Relaxed structures from a DFT study of Be on La's site in LaAlO3 (R-3c)

They can include metastable forms and reference structures, such as a clean host or a free molecule. Learned potentials proposed many of the starting structures, and made any amorphous part.

A periodic cell (Al16BeLa15O48, charge +1), relaxed in DD-RSH-CAM:
80
Lattice="-5.3688 3.0997 8.7405 -5.3688 -3.0997 -8.7405 0 -6.1993 8.7405" pbc="T T T"
O -4.02 -2.982 -4.641
Be -5.663 -3.752 -4.482
Al -7.973 -1.599 -4.45
O -6.565 -2.685 -3.609
O -4.027 -2.291 -3.355
O -5.129 -4.696 -3.212
Al -5.405 -3.132 -2.121
O -5.578 -1.495 -1.265
O -6.723 -3.953 -1.191
La -5.378 -6.22 -1.087
La -8.092 -1.551 -1.104
O -4.001 -3.654 -0.99
La -2.612 -1.496 -1.02
Al -8.035 -4.663 -0.017
Al -5.334 -9.277 0.057
O -6.68 -5.559 0.946
O -5.149 -7.698 1.03
O -4.087 -0.983 0.97
O -9.351 -0.95 0.993
O -1.413 -0.717 0.951
O -3.996 -5.31 1.11
O -7.783 -3.167 1.073
La -5.295 -3.128 1.099
O -2.43 -3.12 1.233
O -6.791 -0.604 1.186
Al -8.038 -1.724 2.065
Al -5.346 -6.233 2.176
Al -2.584 -1.448 2.199
O -2.916 0.135 3.085
O -6.755 -6.882 3.214
La -8.029 -4.712 3.247
O -5.521 -4.509 3.159
O -9.263 -2.523 3.209
La -5.296 0.045 3.214
La -2.717 -4.607 3.258
O -3.91 -2.343 3.303
O -6.699 -2.033 3.346
O -3.966 -6.669 3.399
O -1.112 -1.83 3.45
Al -10.69 -3.132 4.344
Al -2.654 -7.574 4.373
Al -5.361 -3.077 4.359
O -6.772 0.594 5.236
La -5.396 -6.169 5.396
O -9.414 -4.087 5.362
O -4.054 -4.035 5.37
O -6.739 -3.838 5.437
O -1.375 -3.747 5.438
O -7.835 -6.336 5.546
O -2.447 -6.23 5.528
La -8.006 -1.608 5.462
O -5.238 -1.62 5.543
La -2.748 -1.597 5.494
O -3.958 0.761 5.476
Al -8.032 -4.67 6.536
Al -2.67 -4.648 6.539
Al -5.364 -0.018 6.535
O -5.491 1.594 7.519
O -9.339 -5.523 7.598
O -3.982 -5.528 7.583
O -8.227 -3.058 7.568
O -2.862 -3.068 7.58
O -6.723 -0.792 7.593
O -6.666 -5.244 7.72
O -1.278 -5.247 7.679
La -5.34 -3.102 7.664
O -4.028 -0.646 7.745
Al -5.347 -6.177 8.714
Al -8.021 -1.527 8.729
La -8.082 -4.599 9.727
O -6.688 -2.482 9.682
O -5.116 -4.671 9.848
La -2.584 -4.641 9.82
La -5.345 0.032 9.85
O -4.003 -2.231 9.891
Al -5.362 -3.099 10.885
O -6.787 -4.087 11.845
O -5.631 -1.486 11.923
O -4.086 -3.699 12.153
La -5.3 -3.112 14.23

A periodic cell (Al16BeLa15O48, net moment 1 μB), relaxed in DD-RSH-CAM:
80
Lattice="-5.3688 3.0997 8.7405 -5.3688 -3.0997 -8.7405 0 -6.1993 8.7405" pbc="T T T"
Be -5.941 -3.837 -4.419
O -6.583 -2.655 -3.642
O -5.08 -4.599 -3.343
O -3.94 -2.17 -3.12
Al -5.316 -3.064 -2.167
O -6.721 -3.969 -1.254
O -5.652 -1.508 -1.192
La -5.372 -6.205 -1.084
La -8.099 -1.543 -1.091
La -2.653 -1.518 -1.063
O -4.043 -3.711 -0.949
Al -5.362 -9.284 0.038
Al -8.044 -4.642 -0.004
O -6.677 -5.512 0.945
O -9.369 -0.932 0.948
O -5.194 -7.688 1.008
O -4.08 -0.984 0.964
O -1.416 -0.716 0.985
O -7.805 -3.11 1.071
La -5.338 -3.112 1.112
O -3.992 -5.335 1.151
O -2.44 -3.136 1.242
O -6.744 -0.617 1.187
Al -8.076 -1.614 2.132
Al -5.364 -6.239 2.18
Al -2.631 -1.464 2.187
O -2.952 0.137 3.087
O -6.791 -6.89 3.18
O -5.512 -4.562 3.195
O -9.318 -2.532 3.179
La -5.303 0.045 3.223
La -8.022 -4.684 3.263
La -2.73 -4.658 3.268
O -3.952 -2.353 3.296
O -8.261 0.006 3.266
O -4.001 -6.781 3.38
O -6.686 -2.117 3.357
O -1.218 -1.863 3.473
Al -10.687 -3.13 4.34
Al -2.633 1.52 4.29
Al -2.702 -7.678 4.408
Al -5.378 -3.098 4.365
O -6.68 0.629 5.29
La -5.352 -6.247 5.41
O -9.411 -4.064 5.355
O -4.04 -4.013 5.376
O -7.811 -6.329 5.546
O -2.436 -6.177 5.465
O -6.737 -3.824 5.472
O -1.347 -3.692 5.497
La -7.987 -1.554 5.461
O -3.947 0.761 5.495
O -5.255 -1.618 5.556
La -2.84 -1.626 5.555
Al -8.038 -4.664 6.548
Al -2.678 -4.652 6.545
Al -5.377 0.001 6.549
O -5.507 1.594 7.538
O -9.367 -5.509 7.581
O -4.017 -5.549 7.559
O -2.899 -3.082 7.617
O -8.245 -3.042 7.565
O -6.744 -0.797 7.596
O -1.313 -5.26 7.681
La -5.391 -3.128 7.685
O -4.043 -0.653 7.749
O -6.699 -5.236 7.761
Al -5.373 -6.189 8.728
Al -8.038 -1.538 8.75
O -6.694 -2.491 9.689
La -8.111 -4.641 9.811
La -2.583 -4.649 9.825
La -5.353 0.051 9.849
O -5.101 -4.668 9.861
O -4.008 -2.204 9.924
Al -5.373 -3.091 10.912
O -6.749 -4.014 11.896
O -5.658 -1.471 11.943
O -4.085 -3.684 12.174
La -5.338 -3.117 14.221

A periodic cell (Al16BeLa15O48, charge -1), relaxed in DD-RSH-CAM with forces of up to 0.11 eV/Å left:
80
Lattice="-5.3688 3.0997 8.7405 -5.3688 -3.0997 -8.7405 0 -6.1993 8.7405" pbc="T T T"
Al -5.352 -3.103 -8.696
Al -5.376 -6.156 -4.385
Be -5.73 -2.234 -4.408
O -4.387 -2.242 -3.634
O -6.818 -2.549 -3.302
O -5.314 -4.763 -3.139
Al -5.368 -3.155 -2.154
O -3.84 -3.673 -1.235
O -5.428 -1.515 -1.201
La -5.36 -6.22 -1.085
La -8.074 -1.552 -1.066
La -2.64 -1.518 -1.056
O -6.55 -3.956 -0.942
Al -5.356 0.003 0.008
O -5.273 -7.681 0.965
O -4.199 -5.233 0.977
O -9.416 -0.911 1.026
O -6.792 -0.723 0.972
O -1.476 -0.7 0.973
O -7.997 -3.129 1.111
La -5.376 -3.09 1.125
O -2.594 -3.108 1.086
O -4.142 -0.929 1.122
O -6.876 -5.599 1.28
Al -5.31 -6.264 2.196
Al -8.088 -1.522 2.186
Al -2.645 -1.535 2.207
O -3.753 -6.794 3.073
La -2.634 -4.634 3.23
O -6.594 -2.262 3.187
O -1.308 -2.312 3.246
O -7.938 0.015 3.226
O -5.444 -4.722 3.349
La -8.055 -4.594 3.274
O -3.939 -2.47 3.328
O -9.257 -2.448 3.348
La -5.4 -0.007 3.264
O -2.895 -0.006 3.266
O -6.372 -7.33 3.462
Al -2.728 -7.756 4.296
Al -5.38 -3.081 4.373
Al -2.737 1.532 4.357
O -1.467 -3.844 5.383
O -6.826 -3.747 5.406
La -2.674 -1.617 5.396
La -8.126 -1.532 5.405
O -5.313 -1.505 5.426
O -4.188 0.943 5.385
O -7.892 -6.23 5.454
O -2.737 -6.232 5.478
O -9.503 -4.033 5.491
La -5.345 -6.021 5.561
O -4.146 -3.906 5.587
O -6.959 0.657 5.584
Al -8.059 -4.636 6.551
Al -2.677 -4.645 6.576
Al -5.381 0 6.558
O -3.858 -0.664 7.523
O -1.227 -5.355 7.555
O -6.575 -5.257 7.603
O -8.165 -3.075 7.625
O -5.443 1.537 7.64
O -9.267 -5.55 7.664
O -3.905 -5.491 7.746
O -2.686 -3.092 7.662
La -5.358 -3.037 7.701
O -6.548 -0.906 7.748
Al -8.05 -1.542 8.728
Al -2.686 -1.557 8.756
O -4.189 -2.2 9.716
La -8.103 -4.716 9.843
O -5.277 -4.675 9.885
La -2.631 -4.708 9.878
O -6.868 -2.496 9.906
La -5.375 0.096 9.909
Al -5.351 -3.095 10.925
O -3.79 -3.706 11.912
O -5.412 -1.536 11.985
O -6.5 -3.951 12.174
La -5.405 -3.075 14.217

A periodic cell (Al16BeLa15O48, net moment 1 μB), relaxed in DD-RSH-CAM:
80
Lattice="-5.3688 3.0997 8.7405 -5.3688 -3.0997 -8.7405 0 -6.1993 8.7405" pbc="T T T"
Al -5.361 -3.109 -8.692
Be -5.727 -2.223 -4.408
Al -2.741 -1.575 -4.442
O -4.384 -2.251 -3.63
O -6.817 -2.576 -3.323
O -5.277 -4.783 -3.126
Al -5.366 -3.158 -2.157
O -3.847 -3.653 -1.191
O -5.448 -1.504 -1.223
La -5.359 -6.232 -1.061
La -8.065 -1.543 -1.074
La -2.656 -1.507 -1.08
O -6.564 -3.952 -0.949
Al -5.368 -0.007 0.007
O -5.283 -7.695 0.975
O -4.186 -5.251 0.981
O -9.432 -0.939 1.026
O -6.808 -0.739 0.963
O -1.503 -0.696 0.958
O -7.996 -3.153 1.137
La -5.401 -3.113 1.115
O -4.168 -0.969 1.097
O -2.528 -3.127 1.173
O -6.867 -5.6 1.265
Al -2.73 -1.496 2.142
Al -5.322 -6.282 2.197
Al -8.092 -1.53 2.192
O -3.771 -6.818 3.077
La -2.684 -4.721 3.224
O -6.559 -2.256 3.19
O -7.937 0.015 3.215
O -2.902 0.021 3.215
O -5.425 -4.712 3.329
La -8.033 -4.602 3.28
O -1.226 -2.146 3.264
La -5.417 0 3.264
O -9.24 -2.451 3.383
O -3.855 -2.465 3.363
O -6.38 -7.315 3.47
Al -10.668 -3.113 4.419
Al -5.363 -3.088 4.376
Al -2.74 1.527 4.354
O -1.491 -3.806 5.308
O -6.83 -3.771 5.395
La -8.097 -1.535 5.424
O -4.185 0.904 5.377
O -7.891 -6.261 5.487
O -2.74 -6.238 5.481
O -9.508 -4.086 5.488
La -2.72 -1.602 5.468
O -5.312 -1.526 5.451
La -5.355 -6.025 5.572
O -4.155 -3.921 5.588
O -6.951 0.651 5.57
Al -8.061 -4.651 6.556
Al -2.682 -4.638 6.561
Al -5.392 -0.001 6.555
O -1.229 -5.332 7.533
O -6.585 -5.252 7.618
O -8.175 -3.061 7.591
O -2.688 -3.074 7.633
O -3.885 -0.652 7.563
O -5.461 1.551 7.617
O -9.267 -5.546 7.686
La -5.38 -3.063 7.7
O -3.91 -5.485 7.754
O -6.557 -0.893 7.756
Al -8.045 -1.548 8.737
Al -2.684 -1.566 8.76
O -4.183 -2.232 9.711
La -8.103 -4.737 9.832
La -5.329 0.047 9.824
O -5.271 -4.705 9.913
La -2.646 -4.685 9.863
O -6.864 -2.531 9.876
Al -5.362 -3.095 10.922
O -3.816 -3.673 11.944
O -5.474 -1.455 11.928
O -6.517 -3.928 12.177
La -5.4 -3.117 14.232

A periodic cell (Al16BeLa15O48, net moment 1 μB), relaxed in HSE06 with forces of up to 0.13 eV/Å left:
80
Lattice="-5.3688 3.0997 8.7405 -5.3688 -3.0997 -8.7405 0 -6.1993 8.7405" pbc="T T T"
Be -5.93 -3.831 -4.428
Al -8.002 -1.579 -4.448
O -6.578 -2.651 -3.647
O -5.068 -4.597 -3.347
O -3.947 -2.166 -3.12
Al -5.319 -3.066 -2.167
O -6.723 -3.977 -1.261
O -5.661 -1.508 -1.187
La -5.366 -6.204 -1.087
La -8.102 -1.539 -1.09
La -2.652 -1.518 -1.061
O -4.041 -3.704 -0.948
Al -5.364 -9.283 0.039
Al -8.043 -4.64 -0.003
O -6.679 -5.519 0.943
O -5.189 -7.69 1.01
O -4.085 -0.996 0.964
O -9.377 -0.935 0.951
O -1.42 -0.71 0.985
O -7.796 -3.1 1.072
La -5.339 -3.116 1.11
O -3.997 -5.33 1.155
O -2.435 -3.139 1.24
O -6.746 -0.611 1.186
Al -8.08 -1.598 2.144
Al -5.366 -6.24 2.179
Al -2.632 -1.467 2.187
O -2.956 0.135 3.088
O -6.791 -6.895 3.18
O -5.52 -4.565 3.195
O -9.317 -2.542 3.179
La -5.315 0.045 3.226
La -8.024 -4.683 3.262
La -2.731 -4.656 3.27
O -3.949 -2.362 3.292
O -8.256 0.003 3.27
O -4.005 -6.785 3.379
O -6.681 -2.117 3.356
O -1.209 -1.857 3.463
Al -10.69 -3.129 4.34
Al -2.702 -7.695 4.397
Al -5.374 -3.1 4.366
O -6.68 0.627 5.296
La -5.353 -6.241 5.413
O -9.414 -4.07 5.354
O -4.042 -4.022 5.375
O -7.806 -6.327 5.548
O -2.428 -6.182 5.458
O -6.739 -3.818 5.472
O -1.353 -3.68 5.499
La -2.832 -1.621 5.543
La -7.987 -1.55 5.453
O -3.947 0.77 5.5
O -5.248 -1.617 5.555
Al -2.676 -4.653 6.542
Al -8.04 -4.663 6.55
Al -5.374 0.001 6.551
O -5.514 1.595 7.541
O -4.012 -5.561 7.554
O -9.368 -5.517 7.58
O -2.909 -3.082 7.618
O -8.253 -3.042 7.563
O -6.739 -0.804 7.596
O -1.308 -5.254 7.682
La -5.393 -3.129 7.684
O -6.696 -5.231 7.763
O -4.04 -0.646 7.752
Al -5.37 -6.188 8.728
Al -8.04 -1.541 8.749
O -6.698 -2.499 9.689
La -2.586 -4.651 9.826
La -8.116 -4.65 9.82
O -5.09 -4.667 9.86
O -4.01 -2.192 9.928
La -5.352 0.051 9.851
Al -5.371 -3.091 10.912
O -6.744 -4.017 11.894
O -5.669 -1.474 11.945
O -4.083 -3.676 12.181
La -5.338 -3.114 14.223

A periodic cell (Al16BeLa15O48, charge -1), relaxed in HSE06:
80
Lattice="-5.3688 3.0997 8.7405 -5.3688 -3.0997 -8.7405 0 -6.1993 8.7405" pbc="T T T"
Al -5.374 -3.084 -8.695
Be -5.917 -3.828 -4.421
Al -2.719 -1.577 -4.383
O -6.594 -2.663 -3.637
O -5.103 -4.622 -3.306
O -3.954 -2.208 -3.125
Al -5.324 -3.07 -2.153
O -6.72 -3.957 -1.22
O -5.65 -1.49 -1.228
La -5.353 -6.21 -1.069
La -8.099 -1.531 -1.054
La -2.661 -1.533 -1.079
O -4.04 -3.689 -0.933
Al -2.679 -4.648 0.016
O -5.23 -7.7 1.027
O -6.71 -5.527 0.963
O -4.105 -1.026 0.978
O -9.398 -0.933 0.978
O -1.45 -0.715 0.972
O -4.026 -5.356 1.124
O -7.852 -3.117 1.113
La -5.377 -3.113 1.123
O -6.751 -0.675 1.099
O -2.442 -3.16 1.275
Al -5.377 -6.244 2.186
Al -8.087 -1.527 2.207
Al -2.655 -1.474 2.196
O -2.982 0.14 3.084
O -6.79 -6.891 3.213
O -5.494 -4.586 3.19
La -5.403 0.037 3.235
La -8.03 -4.67 3.268
La -2.73 -4.683 3.278
O -9.29 -2.52 3.256
O -3.924 -2.371 3.34
O -6.63 -2.173 3.326
O -8.113 0.015 3.258
O -3.995 -6.792 3.358
O -1.193 -1.844 3.453
Al -2.657 1.519 4.303
Al -10.699 -3.133 4.356
Al -5.377 -3.119 4.372
La -5.354 -6.268 5.406
O -9.461 -4.104 5.382
O -4.082 -4.045 5.405
O -6.776 -3.837 5.434
La -7.999 -1.512 5.401
O -6.672 0.651 5.375
O -2.481 -6.208 5.485
O -1.398 -3.698 5.462
La -2.844 -1.615 5.544
O -3.963 0.755 5.494
O -7.819 -6.347 5.584
O -5.273 -1.632 5.578
Al -2.693 -4.657 6.549
Al -8.049 -4.66 6.56
Al -5.375 0.004 6.575
O -8.247 -3.01 7.524
O -3.992 -5.55 7.614
O -9.349 -5.495 7.637
O -2.909 -3.07 7.605
O -6.721 -0.791 7.649
O -5.493 1.611 7.562
O -1.295 -5.244 7.666
La -5.42 -3.124 7.699
O -6.681 -5.208 7.757
O -4.034 -0.638 7.752
Al -5.377 -6.199 8.729
Al -2.692 -1.542 8.745
O -6.734 -2.534 9.709
La -2.611 -4.659 9.839
La -8.138 -4.704 9.902
O -5.124 -4.697 9.904
O -4.044 -2.221 9.898
La -5.349 0.069 9.87
Al -5.381 -3.087 10.925
O -5.65 -1.436 11.915
O -6.71 -3.936 11.969
O -4.069 -3.652 12.184
La -5.375 -3.141 14.219

A periodic cell (Al16BeLa15O48, charge -1), relaxed in DD-RSH-CAM:
80
Lattice="-5.3688 3.0997 8.7405 -5.3688 -3.0997 -8.7405 0 -6.1993 8.7405" pbc="T T T"
Be -5.934 -3.838 -4.408
Al -2.718 -1.576 -4.384
O -6.599 -2.672 -3.633
O -5.114 -4.624 -3.305
O -3.95 -2.216 -3.131
Al -5.32 -3.072 -2.154
O -6.717 -3.951 -1.212
O -5.637 -1.492 -1.235
La -5.353 -6.213 -1.066
La -8.095 -1.533 -1.058
La -2.661 -1.531 -1.082
O -4.039 -3.693 -0.937
Al -5.373 -9.282 0.045
Al -2.679 -4.647 0.016
O -5.236 -7.696 1.022
O -6.712 -5.523 0.967
O -4.097 -1.014 0.973
O -9.39 -0.925 0.973
O -1.441 -0.721 0.976
O -4.025 -5.356 1.12
O -7.862 -3.12 1.115
La -5.379 -3.111 1.123
O -6.742 -0.689 1.095
O -2.449 -3.154 1.277
Al -5.375 -6.244 2.185
Al -8.085 -1.526 2.206
Al -2.655 -1.47 2.198
O -2.974 0.143 3.08
O -6.788 -6.889 3.214
O -5.489 -4.585 3.192
La -5.404 0.035 3.236
La -8.03 -4.667 3.266
La -2.727 -4.683 3.276
O -9.294 -2.509 3.254
O -3.934 -2.361 3.338
O -6.636 -2.181 3.331
O -8.089 0.02 3.25
O -3.992 -6.79 3.354
O -1.205 -1.849 3.468
Al -2.657 1.517 4.299
Al -10.695 -3.134 4.358
Al -5.38 -3.121 4.372
La -5.353 -6.272 5.402
O -9.451 -4.095 5.379
O -4.074 -4.038 5.4
O -6.768 -3.847 5.438
La -8.004 -1.508 5.397
O -6.669 0.654 5.379
O -2.491 -6.21 5.49
O -1.388 -3.712 5.465
O -3.966 0.751 5.488
O -7.824 -6.35 5.579
O -5.281 -1.634 5.581
La -2.858 -1.623 5.556
Al -2.694 -4.66 6.55
Al -8.048 -4.661 6.56
Al -5.377 0.004 6.576
O -8.236 -3.013 7.528
O -9.354 -5.49 7.63
O -4.001 -5.538 7.612
O -2.9 -3.069 7.603
O -5.487 1.61 7.562
O -1.305 -5.252 7.671
La -5.419 -3.124 7.702
O -6.724 -0.786 7.652
O -4.034 -0.639 7.749
O -6.688 -5.218 7.759
Al -5.377 -6.201 8.727
Al -2.693 -1.541 8.747
O -6.733 -2.526 9.712
La -2.613 -4.657 9.838
La -8.141 -4.705 9.907
O -5.141 -4.697 9.903
O -4.044 -2.229 9.894
La -5.35 0.069 9.87
Al -5.381 -3.086 10.925
O -5.639 -1.431 11.916
O -6.707 -3.924 11.975
O -4.068 -3.656 12.177
La -5.377 -3.14 14.217
